Calculated properties

Formula	Symmetry	Case	Functional	Remark	Result	experiment
C₁₈H₁₀S₄	P1̄	-	r2SCAN+D3(BJ)	doubtful	directionally averaged hole effective mass (harmonic mean) 1.487 m_0	-
SnTe₂	R3̄m	-	r2SCAN+rVV10	-	V/N 31 A^3/atom	-
In3GaAsSb3	R3m	-1.6% biaxial strain in the (10-10) plane	BEEF-vdW	-	V/N 33 A^3/atom	-
AgSc₃As₂Te₂	P4̄m2	lattice parameters set to AgIn₃As₂Te₂ values	optPBE-vdW	-	calculated Eg 0.7 eV	-
Hf₂ZrVO₈	P4̄2m	-	r2SCAN meta-GGA	-	mass per unit volume 8.143 g/cm³; average nearest-neighbour interatomic distance 1.973 Å; a-axis lattice constant 5.045 Å; c-axis lattice parameter 5.024 Å; V-site bond length averaged over the 4 nearest neighbours 1.835 Å	-
beta-cristobalite-type GeO₂	I4̄2d	-	DFT-LDA	-	C33 43.45 GPa; C44 14.88 GPa; Poisson's ratio (Hill) 0.259; polycrystalline longitudinal sound velocity 3.514 km s⁻¹; polycrystalline transverse sound velocity 2.005 km s⁻¹; Debye temperature ΘD from the average sound velocity 266.3 K	GeO2 (amorphous): Poisson's ratio = 0.192; GeO2 (rutile, P42/mnm): longitudinal speed of sound = 8.56 km/s (298 K), transverse speed of sound = 4.9 km/s (298 K), Debye temperature = 773.3 K (293 K, from elastic constants, Hill average of single-crystal elastic constants, ultrasonic pulse)
TiMn₂Cd	P4/mmm	-	TM	doubtful	density of states N(E) averaged over approximately EF ± 0.2 eV 0.763 states/eV per atom; Fermi velocity averaged over the Fermi surface 2.273 10⁵ m/s; spin polarization P close to the Fermi level -83.58 %; largest atomic spin magnetic moment 2.602 μ_B	-
CuGaSi₂O₆	R3	-	r2SCAN meta-GGA	doubtful	directionally averaged hole effective mass (harmonic mean) 4.577 m_0	-
Sr₃V₂O₈	R3̄m	+1% biaxial strain parallel to (101̄0)	DFT (PBEsol)	doubtful	CBM effective mass 1.99 m_0	-
AsOF	P2₁	-1% biaxial strain parallel to (010)	HSE06+D3(BJ)	-	calculated Eg 5.0 eV	-
W₂Ru₅Co	Amm2	-	PET-OMat-S (machine-learned potential)	-	Hill shear modulus 141.7 GPa; VRH Young's modulus 364.6 GPa; Poisson's ratio (Hill) 0.287; polycrystalline longitudinal sound velocity 5.830 km s⁻¹; polycrystalline transverse sound velocity 3.188 km s⁻¹; Debye temperature ΘD from the average sound velocity 440.4 K	-
YCuS₂	Pnma	-	SevenNet-l3i5 (machine-learned potential)	-	V/N 21 A^3/atom	volume = 21.06 Å³/atom (diffraction)
Ca₆AlGaO₂	Fm3̄m	-	PET-OMat-S (machine-learned potential)	without LO-TO splitting	highest Γ-point phonon frequency 326 1/cm	-
Sc₃TaCo₄	P4/mmm	+1% biaxial strain parallel to (001)	r2SCAN meta-GGA	-	V/N 15 A^3/atom	-
CO₂	P4₂/mnm	at 0.5 GPa	HSE06+D3	-	lowest zone-center optical phonon frequency (negative if imaginary) 97.24 1/cm	-
Nb₂Ni₂In	P4/mbm	-	r2SCAN meta-GGA	-	calculated Eg 0.0 eV	-